Computed values

Crystal, Space group, Case, expt., Method, Result
Sc4BSe3, R-3m, -, -, r2SCAN+rVV10, volume 19.0 Å³/atom
GeSi₂S₆, C2/c, missing sulfur atom, -, "r2SCAN, against HSE06's band edges", "defect's acceptor level, above the valence-band top 2.24 eV"
Sc2CoGe2, C2/m, -, -, DFT (r2SCAN), volume 17.0 Å³/atom
PdIn31Sn16Se16, P2, -, -, r2SCAN+rVV10, formation energy -0.27 eV/atom
Ta3Al3C, Fd-3m, -, -, DFT (r2SCAN), volume 14.4 Å³/atom
Cu12As4S13, I-43m, -, volume 18.24 Å³/atom (diffraction), DFT (r2SCAN), volume 18.0 Å³/atom
L21 MgNi₂Sn, -, -, -, DFT (r2SCAN), shear modulus 55 GPa; Young's modulus 144 GPa
Mn₃Co₄Si, I4/mmm, -, -, DFT (r2SCAN), mean energy of a set of vacancies 2.12 eV
MgZn₂In, P4/mmm, spin-paired calculation, -, r2SCAN+rVV10, calculated band gap 0.00 eV
Tl₂HgSiSe₄, I4̄2m, -, -, "the study of doping limits (r2SCAN+rVV10, against HSE06's band edges)", n-type doping limit below the conduction-band bottom 0.34 eV
TlLaP₂S₆, P2₁/c, -, -, an estimate of Ce³⁺'s light (r2SCAN+U ΔSCF and a learned potential's force constants), estimated Stokes shift of Ce³⁺ 0.22 eV; estimated width of each of Ce³⁺'s two emission bands at 300 K 185 meV
Y₈Rh₅C₁₂, C2/m, (001) surface plane, -, DFT (r2SCAN), surface energy 1.60 J/m2
Ag₂CdGeS₄, Pc, -, Ag2CdGeS4 (orthorhombic): density 4.827 g/cm³ (calculated from X-ray cell), DFT (r2SCAN), density 4.76 g/cm³; energy above competing phases -13 meV/atom; cohesive energy 3.26 eV/atom
Li2MgZrO4, Imm2, -, -, hybrid DFT (HSE06), calculated least direct gap 4.95 eV; calculated band gap with spin-orbit coupling 4.72 eV
Ba₆ZrO₈, Fm3̄m, antisite zirconium on the barium sublattice, -, the study of a defect in DD-RSH-CAM (in r2SCAN's lattice), "defect's deepest level by DD-RSH-CAM, from the nearer band edge 0.67 eV"
HfB₁₂, Fm3̄m, (100) surface plane, -, r2SCAN+rVV10, surface energy 2.85 J/m2
BiS₂, C2/m, titanium atom occupying a bismuth lattice site, -, "r2SCAN+rVV10, against HSE06's band edges", "defect's donor level, below the conduction-band bottom 0.73 eV; defect's acceptor level, above the valence-band top 1.13 eV; defect's deepest level, from the nearer band edge 0.73 eV"
CuGa5S8, F-43m, -, -, DD-r2SCANH with spin-orbit coupling, excess of the least direct gap over the band gap by DD-r2SCANH 0.18 eV
BaZnO₂, P3₁21, start: r²SCAN, -, G0W0@r2SCAN, least direct gap by G0W0 from r2SCAN 4.43 eV; excess of the least direct gap over the band gap by G0W0 from r2SCAN 0.00 eV
Ba9Ca17ZnO27, P3m1, -, -, r2SCAN0, density 4.71 g/cm³; energy above competing phases 118 meV/atom
MgB₂O₄, C2/c, -, -, DFT (r2SCAN), volume 7.8 Å³/atom
BiIn₃S₆, P2₁/m, -, -, r2SCAN+rVV10, energy above competing phases 28 meV/atom
Hf3ZrO8, I-42m, -, -, hybrid DFT (HSE06), calculated least direct gap 6.19 eV; calculated band gap with spin-orbit coupling 6.16 eV
Ga₄S₃, Pnnm, -, -, r2SCAN+rVV10, density 4.34 g/cm³; energy above competing phases 108 meV/atom; cohesive energy 3.61 eV/atom